Computed values

r2SCAN+rVV10 gives Ti6InPb (space group Pm-3) a near-Fermi-level density of states (DOS, window half-width ≈ 0.2 eV) of 1.486 states/eV per atom.
DFT (PBEsol) gives CSi₇ (space group R3) a near-Fermi-level density of states (DOS, window half-width ≈ 0.2 eV) of 0.163 states/eV per atom.
DFT (PBEsol) gives Y₂ZnGa₃Al₄ (space group P4̄m2) a near-Fermi-level density of states (DOS, window half-width ≈ 0.2 eV) of 0.429 states/eV per atom.
DFT (PBEsol) gives Sc₂ZrGa (space group Pmm2) a near-Fermi-level density of states (DOS, window half-width ≈ 0.2 eV) of 1.022 states/eV per atom, an average Fermi velocity of 2.380 10⁵ m/s, a Voigt–Reuss–Hill shear modulus of 36.56 GPa, a VRH Young's modulus of 94.85 GPa, an isotropically averaged Drude plasma energy of 3.135 eV and an orientationally averaged ρλ figure of merit of 16.07 10⁻¹⁶ Ω m².
vdW-DF-cx predicts that SrPbP (space group P4/nmm) has a near-Fermi-level density of states (DOS, window half-width ≈ 0.2 eV) of 0.258 states/eV per atom.
DFT-LDA predicts that Ca2Cu3Si (space group R-3m) (on the lattice of Ca2Ir3Si) has a near-Fermi-level density of states (DOS, window half-width ≈ 0.2 eV) of 0.392 states/eV per atom.
HSE12 predicts that PtIr₂ (space group P3̄m1) has a near-Fermi-level density of states (DOS, window half-width ≈ 0.2 eV) of 0.701 states/eV per atom and an average Fermi velocity of 7.597 10⁵ m/s.
HSE06 hybrid DFT gives Y₂AlSi₂ (space group Immm) a near-Fermi-level density of states (DOS, window half-width ≈ 0.2 eV) of 0.375 states/eV per atom.
DFT-LDA predicts that Sc2ZrZn3 (space group P4/mmm) has a near-Fermi-level density of states (DOS, window half-width ≈ 0.2 eV) of 0.974 states/eV per atom.
DFT-LDA gives CaSi3Ge (space group Fmm2) a near-Fermi-level density of states (DOS, window half-width ≈ 0.2 eV) of 0.345 states/eV per atom.
PBEsol+SOC gives Mo₂IrRh (space group P4/mmm) (+2.4% (001) biaxial strain) a near-Fermi-level density of states (DOS, window half-width ≈ 0.2 eV) of 0.547 states/eV per atom and an average Fermi velocity of 6.434 10⁵ m/s.
r2SCAN-L predicts that Hf₅Al (space group Cmmm) has a near-Fermi-level density of states (DOS, window half-width ≈ 0.2 eV) of 1.014 states/eV per atom.
PBEsol+SOC gives Rh7Al (space group Fm-3m) a near-Fermi-level density of states (DOS, window half-width ≈ 0.2 eV) of 0.987 states/eV per atom.
HSE06 hybrid DFT gives TiP-type ZrAs (space group P6₃/mmc) (under an applied pressure of 10 GPa) a near-Fermi-level density of states (DOS, window half-width ≈ 0.2 eV) of 0.218 states/eV per atom.
In experiments on CaFeO3 (Pnma), the ordered moment is 3.5 μB (for Fe, the larger of two Fe moments, in a spiral model, at 15 K, by neutron diffraction, on a powder). MS-B86bl gives cubic perovskite CaFeO₃ (fixed SrFeO₃ cell) a near-Fermi-level density of states (DOS, window half-width ≈ 0.2 eV) of 0.207 states/eV per atom, a spin polarisation near the Fermi level of -16.94 % and a largest single-site spin moment (m_max) of 3.129 μ_B.
r2SCAN+rVV10 predicts that MoSnSSe₃ (space group P3m1) has a near-Fermi-level density of states (DOS, window half-width ≈ 0.2 eV) of 0.250 states/eV per atom.
HSE06 hybrid DFT predicts that Ca₂Ag₃La (space group P4/mmm) has a near-Fermi-level density of states (DOS, window half-width ≈ 0.2 eV) of 0.628 states/eV per atom.
HSE06 hybrid DFT predicts that CaPdTe (space group P6̄m2) has a near-Fermi-level density of states (DOS, window half-width ≈ 0.2 eV) of 0.139 states/eV per atom.
DFT-LDA gives ordered MoSe₀.₅Te₁.₅ (space group Pm) (uniaxial strain ε = +3% along [100]) a near-Fermi-level density of states (DOS, window half-width ≈ 0.2 eV) of 0.410 states/eV per atom, a strain energy E_s of 7.100 meV per atom and an applied uniaxial stress (σ > 0 for tension) of 3.333 GPa.
DFT (PBEsol) gives BaPtZn₂Ge (space group I4mm) a near-Fermi-level density of states (DOS, window half-width ≈ 0.2 eV) of 0.423 states/eV per atom, a Voigt–Reuss–Hill shear modulus of 27.55 GPa, a VRH Young's modulus of 73.72 GPa, a single-crystal elastic constant C11 of 121.3 GPa, a single-crystal elastic constant C12 of 29.79 GPa and a single-crystal elastic constant C13 of 68.24 GPa.
r2SCAN meta-GGA gives CuAgZn₂ (space group Fm3̄m) (fixed PdAgZn₂ cell) a near-Fermi-level density of states (DOS, window half-width ≈ 0.2 eV) of 0.240 states/eV per atom, an average Fermi velocity of 14.36 10⁵ m/s, an isotropically averaged Drude plasma energy of 9.558 eV and an orientationally averaged ρλ figure of merit of 7.923 10⁻¹⁶ Ω m².
AM05 predicts that C54 TiSi₂ has a near-Fermi-level density of states (DOS, window half-width ≈ 0.2 eV) of 0.372 states/eV per atom.
vdW-DF3-opt1 predicts that BaMg₄Ga₂Al (space group P4/mmm) has a near-Fermi-level density of states (DOS, window half-width ≈ 0.2 eV) of 0.473 states/eV per atom.
r2SCAN meta-GGA predicts that MgAg6Al (space group P4/mmm) has a near-Fermi-level density of states (DOS, window half-width ≈ 0.2 eV) of 0.266 states/eV per atom.